Computed values

- Bi4Si3O12 in I-43d, Ti substituting for Bi, 1 in 8: r2SCAN50 calculated widest band gap in the vicinity of the Fermi level 7.840 eV, calculated HOMO-LUMO gap 7.840 eV, total spin magnetic moment of the cell 1 Bohr magnetons, maximum site-projected spin moment 0.765 Bohr magnetons; vs observed: undoped Bi4Si3O12 (I-43d): optical gap 4.35 eV (single crystal, transmission cut-off wavelength)